DFT results

formula & symmetry & case & theory & remark & result & observed \\
\hline
CaSnSe$_{3}$ & No. 62 & - & r2SCAN+D3(BJ) & doubtful & static k value 39.4 & - \\
K$_{2}$CdSiTe$_{4}$ & No. 121 & [110]–[001] shear strain: +2.4% & DFT (r2SCAN) & - & ⟨d$_{NN}$⟩ 2.841 Å; shortest Cd–neighbor distance in the first coordination shell 2.870 Å; longest center-to-vertex distance in the Cd coordination polyhedron 2.874 Å & - \\
RbGaSbH & No. 156 & - & DFT-LDA & - & cell volume per atom 24.5 Å^3/atom & - \\
CsKTe & P42/mmc & - & DFT (PBEsol) & - & Debye temperature Θ$_{D}$ from the average sound velocity 103.3 K & - \\
PbCO$_{2}$Cl & No. 12 & biaxially strained by +1% in the (010) plane & DFT (r2SCAN) & - & longest center-to-vertex distance in the Pb coordination polyhedron 2.771 Å; strain along the (010) plane normal -0.436 % & - \\
CoPdCu$_{2}$N & No. 123 & - & MACE-MPA-0 (machine-learned potential) & - & lowest Γ-point phonon frequency excluding acoustic modes (imaginary reported as negative) 70.66 cm^-1 & - \\
In$_{3}$BP$_{3}$Sb & No. 38 & - & AM05 & - & average electron effective mass 0.05 m_0 & - \\
Hf2CS MAX phase & P63/mmc & - & revTPSS & - & formation energy -1.49 eV per atom & - \\
ordered CoSn$_{0.25}$Ge$_{1.75}$ & No. 215 & - & DFT (r2SCAN) & - & formation energy 0.02 eV per atom & - \\
HfSi$_{2}$Ge$_{3}$N$_{8}$ & No. 12 & - & DFT (PBEsol) & - & formation energy -0.58 eV per atom & - \\
MgAl$_{2}$S$_{4}$ & No. 111 & - & DFT (r2SCAN) & - & cell volume per atom 21.8 Å^3/atom & MgAl2S4 (Pnma): volume 19.10 Å³/atom (diffraction) \\
In2Ga5Sb7 & I-4m2 & - & DFT (r2SCAN) & - & lowest Γ-point phonon frequency excluding acoustic modes (imaginary reported as negative) 32.93 cm^-1; lattice thermal conductivity (κ$_{xx}$ + κ$_{yy}$ + κ$_{zz}$)/3 at 300 K 13.02 W m-1 K-1; lattice thermal conductivity perpendicular to the c axis at 300 K 15.13 W m-1 K-1; average κ$_{L}$ at 300 K (isotopically pure) 13.17 W m-1 K-1 & - \\
PdNiP & P-62m & - & rMS-RPBEl & - & cell volume per atom 12.4 Å^3/atom & - \\
InZnGa$_{6}$ & No. 123 & - & PET-OMat-S (machine-learned potential) & - & lowest Γ-point phonon frequency excluding acoustic modes (imaginary reported as negative) 11.36 cm^-1 & - \\
BaMgCu2 & R3m & - & DFT (r2SCAN) & - & ρ(300 K) 27.3 μΩ·cm & - \\
ordered Zn$_{0.5}$Hg$_{0.5}$S & No. 122 & - & GW (G0W0@HSE06) & - & computed VBM–CBM gap 1.87 eV & - \\
GaB$_{3}$PAs$_{3}$ & No. 8 & - & DFT (PBEsol) & - & formation energy -0.04 eV per atom & - \\
Cd$_{2}$Mg$_{2}$S$_{3}$Se & No. 38 & - & vdW-DF3-opt2 & doubtful: it includes the strain energy of another functional's geometry & formation energy -1.10 eV per atom & - \\
Ta$_{2}$CuAs$_{4}$ & No. 115 & - & hybrid DFT (HSE06) & - & average DOS within approximately ±0.2 eV of the Fermi level 0.293 states/eV per atom & - \\
CaLaIrNi & No. 38 & - & PET-OMat-S (machine-learned potential) & - & G$_{H}$ 25.95 GPa; Young's modulus (Voigt–Reuss–Hill average) 66.90 GPa; Poisson's ratio (Hill) 0.289; polycrystalline longitudinal sound velocity 3.373 km s⁻¹; polycrystalline shear wave velocity 1.838 km s⁻¹; Debye temperature Θ$_{D}$ from the average sound velocity 213.9 K & - \\
HgZn$_{3}$S$_{3}$Te & No. 160 & under uniaxial strain of -0.8% in the [1-100] direction & PET-MAD-S 1.6+D3(BJ) (machine-learned potential) & - & cell volume per atom 22.5 Å^3/atom & - \\
Na$_{2}$MoBr$_{6}$ & No. 148 & under uniaxial strain of -1.5% in the [11-20] direction & r2SCAN+rVV10 & - & total magnetic moment per atom 0.22 μB/atom & - \\
CaCu2P & I-4m2 & - & DFT (r2SCAN) & - & formation energy -0.50 eV per atom & - \\
ZnGeO3 & Amm2 & +0.8% uniaxial strain along [010] & hybrid DFT (HSE06) & - & computed lowest direct bandgap 3.360 eV & - \\
MgCd$_{4}$Hg$_{3}$S$_{8}$ & No. 156 & - & r2SCAN+D3(BJ) & - & cell volume per atom 24.9 Å^3/atom & - \\
MgCd$_{3}$Te$_{2}$S$_{2}$ & No. 42 & - & DFT (PBEsol) & doubtful & static k value 10.3 & - \\
Sc4YAl3N8 & R3m & - & DD-r2SCANH & - & computed lowest direct bandgap 2.498 eV & - \\
ScInAl$_{2}$N$_{4}$ & No. 10 & - & TASK & doubtful & average electron effective mass 0.59 m_0 & - \\
MgCdSeTe & No. 160 & external pressure of 3 GPa & DFT (r2SCAN) & - & cell volume per atom 28.9 Å^3/atom & - \\
Mg$_{2}$WRh$_{3}$ & No. 123 & - & WC & doubtful: it includes the strain energy of another functional's geometry & formation energy -0.34 eV per atom & - \\
Ta$_{2}$CrCo & No. 225 & - & DFT (r2SCAN) & - & crystal density 13.55 g cm⁻³; ⟨d$_{NN}$⟩ 2.660 Å; unit-cell edge length a 6.143 Å; Co-site bond length averaged over the 8 nearest neighbours 2.660 Å & - \\
ZnS & P63mc & +3% biaxial strain in the (0001) plane & hybrid DFT (HSE06) & - & computed lowest direct bandgap 3.020 eV & unstrained ZnS (cubic, F-43m): band gap 3.67 eV (298 K) \\